Calculated properties

| Crystal | Symmetry | System | Theory | Remark | Volume [Å³/atom] | measured |
|---|---|---|---|---|---|---|
| LaZnGa | P63/mmc | - | vdW-DF3-opt1 | - | 22.5 | - |
| copper(II) selenite | P-1 | - | LDA+U | not the ground state | 12.5 | CuSeO3 (P21/c): volume 13.36 Å³/atom (diffraction) |
| MgCd2Se3 | Cmc21 | - | PBEsol | - | 27.4 | - |
| quicklime | P63/mmc | +1.5% equibiaxial strain in (0001) | LDA | - | 13.3 | unstrained CaO (Fm-3m): volume 13.92 Å³/atom (300 K, diffraction) |
| Ta3Rh5 | Cmmm | +0.8% equibiaxial strain in (001) | PBEsol | - | 15.0 | - |
| CrCo2Ni2 | C2/m | - | MEAM (force field) | - | 11.1 | - |
| Au2B | P63/mmc | - | HSE06 | - | 14.3 | - |
| MoTlOCl4 | C2 | - | vdW-DF-C09 | - | 21.9 | - |
| paratellurite (tellurium dioxide) | - | - | r2SCAN | - | 15.1 | volume 14.66 Å³/atom (diffraction) |
| wurtzite zinc(II) oxide | P63mc | -0.5% uniaxial strain parallel to [1-100] | r2SCAN+D3(BJ) | - | 11.7 | unstrained ZnO (P63mc): volume 11.80 Å³/atom (diffraction) |
| Mg2GaBiO6 | R3 | - | SevenNet-0 (machine-learned potential) | - | 11.5 | - |
| ScSb2Se2S2Br | C2/m | +2% uniaxial strain parallel to [010] | r2SCAN+D3(BJ) | - | 25.1 | - |